Task: estimate the DFT-PBEsol result for orthorhombic ordered Ge0.5Si0.5O2 (C222_1) ([010]–[100] shear strain: +1.2%).
Answer: mean electron effective mass 0.54 electron masses

Task: estimate the AM05 result for famatinite Cu3SbS4 (I-42m).
Answer: calculated band gap 0.0 eV
Experiment gives Cu3SbS4 (I-42m) a band gap of 0.74 eV (famatinite, 298 K).

Q: What does MACE-MPA-0 (machine-learned potential) give for C49 TiSi2 (+2% axial strain in the [010] direction)?
A: The volume is 14 Å³ per atom.
Experiment gives unstrained TiSi2 (Fddd) a volume of 14.14 Å³/atom (diffraction).

Task: estimate the DFT-PBEsol result for B1 ZrN (-0.8% axial strain in the [110] direction).
Answer: lowest optical phonon at the zone centre (negative if imaginary) 498.3 cm⁻¹

Q: What does revTPSS give for orthorhombic Hf2SnGeO8 (Immm) ((100) in-plane biaxial strain of +1%)?
A: The volume is 12 Å³ per atom.

Task: estimate the DFT (r2SCAN) result for orthorhombic Ta3VSe10 (Amm2).
Answer: volume 32 Å³ per atom

Task: estimate the MACE-MPA-0 (machine-learned potential) result for W4MoC5 (Cm) (-3% uniaxial strain along [010], other dimensions held).
Answer: energy relative to the unstrained cell 24.02 meV/atom and uniaxial stress, positive in tension -25.96 GPa

Q: What does DFT-PBEsol give for tetragonal LaPd2Sb2 (P4/nmm)?
A: The density of states within about 0.2 eV of the Fermi level is 0.375 states/eV per atom.

Task: estimate the MS2 result for BaHfGe2Cl (Cc).
Answer: density of states within about 0.2 eV of the Fermi level 0.367 states/eV per atom

Q: What does GW (G0W0@PBE) give for α-quartz SiO2?
A: The calculated band gap is 8.8 eV.
When SiO2 (P3121) is measured, the band gap is 9.0 eV (quartz, approximate).

Q: What does DFT-PBE give for tetragonal RuAl2 (I4/mmm) (at 20 gigapascals)?
A: The lowest optical phonon at the zone centre (negative if imaginary) is 299.6 cm⁻¹.

Task: estimate the DFT-PBEsol result for tetragonal Mn6AgZnN2 (P4/mmm) (+0.8% axial strain in the [100] direction).
Answer: net magnetic moment 1.1 μB per atom

Q: What does DFT (LDA) give for HfSiC2 (P63mc)?
A: The hole mass (harmonic mean over directions) is 1.098 m_e.

Q: What does B3LYP give for monoclinic HfTi2O6 (C2)?
A: The calculated band gap is 5.7 eV.

Q: What does DFT-PBE give for hexagonal Li4CTe6O (P-62m)?
A: The volume is 24 Å³ per atom.

Q: What does WC give for trigonal PtBi2 (P31m) (-3% biaxial strain parallel to (0001), zero out-of-plane strain)?
A: The density of states within about 0.2 eV of the Fermi level is 0.359 states/eV per atom.